Within GGA-PBEsol, tetragonal WPt₅ in P4/mmm, no. 123 (under an applied pressure of 16 GPa) is found to have an electronic density of states near the Fermi level (within about 0.2 eV) of 1.110 states/eV per atom.

monoclinic ScMnTiSi₂ in C2/m, no. 12 was studied in PET-OMat-S (machine-learned potential), where its lowest optical phonon frequency at Γ (imaginary shown as negative) equals 117.6 cm^-1.

MnP-type rhodium monogermanide (under +0.75% shear between [010] and [001]) was studied in r²SCAN+rVV10, where its electronic density of states near the Fermi level (within about 0.2 eV) equals 0.442 states/eV per atom, its total energy per atom referenced to zero strain equals 0.224 meV atom⁻¹ and its shearing stress equals 0.635 GPa.

In experiments on CdSiP2 (I-42d), the hole mass is 0.7 m_e (chalcopyrite). Within GLLB-SC, tetragonal cadmium silicon diphosphide in I4̄2d, no. 122 is found to have a harmonic mean of the directional hole effective masses of 0.327 m_0.

As measured, In0.75Ga0.25P (P63mc) has a band gap of 1.6 eV (nanostructure, 10 K, photoluminescence assigned to band-to-band emission). In3GaP4 in I-42m was studied in rSCAN, where its calculated electronic band gap equals 1.2 eV.

Within GGA-PBEsol, orthorhombic MgIr₂Pb₂ in Pmmn, no. 59 is found to have a calculated electronic band gap of 0.0 eV.

Within r²SCAN, SnSi2O6 in C222 (+2.4% biaxial strain in the (001) plane) is found to have a me* of 0.62 m_0.

Within HSE06, orthorhombic ZrSeTe in I2₁2₁2₁, no. 24 ([010] axis strained uniaxially by +1%) is found to have a volume per atom of 39 Å^3/atom.